Computed values

Within HSE06+D3(BJ), Ti₂Sn₃S₁₀ (P3̄m1) (on the lattice of Hf2Sn3S10) is found to have a min. optical phonon freq. at Γ (imag. as negative) of 16.84 cm^-1.
wurtzite CdO (+4.5% biaxial strain in the (10-10) plane) was studied in r²SCAN+D4, where its strain-induced change in total energy equals 11.73 meV per atom and its direction-averaged in-plane stress σip (positive for tension) equals 2.870 GPa.
Within MACE-MPA-0 (machine-learned potential), RePd8 (I4/mmm) is found to have a Hill-averaged shear modulus GH of 72.66 GPa, an E_Hill of 192.7 GPa, an elastic constant C11 of 309.8 GPa, an elastic constant C12 of 90.27 GPa, an elastic constant C13 of 154.9 GPa and an elastic constant C33 of 242.4 GPa.
When unstrained InSb (zinc blende, F-43m) is measured, the highest zone-centre phonon is 180 cm⁻¹ (Raman spectroscopy). zincblende InSb (F4̄3m) (-2% uniaxial strain along [110]) was studied in PET-OMAD-S+D3(BJ) (machine-learned potential) (remark: without LO-TO splitting), where its highest-frequency Γ mode without LO–TO splitting equals 186 cm^-1.
Within r²SCAN, V₄ReCu₃As₄ (I4mm) is found to have an atomic volume of 14 Å^3/atom.
Within r²SCAN, NaLi₃TiS₄ (P4̄3m) is found to have an atomic volume of 23 Å^3/atom.
Within PET-MAD-S 1.6 (machine-learned potential), SrCaRh₄Sn₄ (Cmmm) is found to have a Hill-averaged shear modulus GH of 30.81 GPa, an E_Hill of 81.59 GPa, a Γ-point frequency of the computational cell's topmost phonon branch of 224.8 cm^-1, an excess enthalpy over a mechanical mixture of I4/mmm SrRh₂Sn₂ and I4/mmm CaRh₂Sn₂ of 2.256 meV per atom, a Poisson's ratio (Voigt–Reuss–Hill average) of 0.324 and a longitudinal sound velocity vl (polycrystalline) of 3.960 km s⁻¹.
Rh₅Ni (P4/mmm) was studied in PBEsol+DMFT, where its largest persistent d-electron local moment in the paramagnet equals 0.223 μB, its maximum short-time (τ = 0) d-shell moment equals 1.323 μB and its quasiparticle mass enhancement equals 1.347.
Within PET-MAD-S 1.6 (machine-learned potential), AgGa₃As₂Se₂ (P4̄m2) is found to have a min. optical phonon freq. at Γ (imag. as negative) of 37.08 cm^-1.
Within MACE-MPA-0 (machine-learned potential), SrCu₂GeP (I4mm) is found to have an elastic constant C44 of 48.55 GPa, a Poisson's ratio (Voigt–Reuss–Hill average) of 0.262, a longitudinal sound velocity vl (polycrystalline) of 4.569 km s⁻¹, a polycrystalline shear wave velocity of 2.594 km s⁻¹ and an elastic Debye temperature θD of 328.7 K.
Within r²SCAN, BeAg₂SiS₄ (I4̄2m) is found to have a Γ-point frequency of the computational cell's topmost phonon branch of 586.3 cm^-1.
Na₂SrI₄ (C2/m) was studied in HSE06, where its electron effective mass equals 0.29 m0.
Within HSE06, MgTiPd₂ (Fm3̄m) is found to have a bulk modulus B0 of 137 GPa.
Within TPSS, CrWMo₂Pt₈ (I4/mmm) is found to have an electronic density of states near the Fermi level (within about 0.4 eV) of 0.751 states/eV per atom, an electron spin polarization in an energy window around EF of 3.09 % and a maximum spin magnetic moment on a single atom of 1.423 μB.
GeSiCSn (Cc) was studied in PBEsol, where its atomic volume equals 18 Å^3/atom.
Within r²SCAN, MgCd₂Se₂Te (Imm2) is found to have an atomic volume of 30 Å^3/atom.
InAl₂N₃ (P3m1) (-3% uniaxial strain along [0001]) was studied in GLLB-SC, where its calculated bandgap equals 2.7 eV.
Within PBEsol, RbSnAs (R3m) is found to have an elastic constant C13 of 13.15 GPa, an elastic constant C33 of 51.06 GPa, an elastic constant C44 of 15.96 GPa, a Poisson's ratio (Voigt–Reuss–Hill average) of 0.242, a longitudinal sound velocity vl (polycrystalline) of 3.288 km s⁻¹ and a polycrystalline shear wave velocity of 1.918 km s⁻¹.
As measured, Fe3O4 (Fd-3m) has a volume of 10.56 Å³/atom (diffraction). Within SevenNet-0 (machine-learned potential), magnetite (Fe₃O₄) (Fd3̄m) is found to have an atomic volume of 11 Å^3/atom.
SrRuP (P4/nmm) was studied in SevenNet-0 (machine-learned potential), where its bulk modulus B0 equals 40 GPa.
Within LDA, TiPtPdZn (I4̄m2) (on the lattice of ScPtPdZn) is found to have an electronic density of states near the Fermi level (within about 0.2 eV) of 0.752 states/eV per atom and a ⟨vF⟩ of 1.970 10⁵ m/s.
Within SG4, AgCuSn (Cc) is found to have an electronic density of states near the Fermi level (within about 0.2 eV) of 0.280 states/eV per atom.
Li2AlInSe4 (I-4) was studied in HSE06, where its elastic constant C13 equals 31.73 GPa, its elastic constant C33 equals 53.18 GPa, its elastic constant C44 equals 26.07 GPa, its Poisson's ratio (Voigt–Reuss–Hill average) equals 0.294, its longitudinal sound velocity vl (polycrystalline) equals 3.893 km s⁻¹ and its polycrystalline shear wave velocity equals 2.102 km s⁻¹.
Within PBEsol, Mg3HgZn4Te8 (P3m1) is found to have a formation energy of -0.5 eV per atom.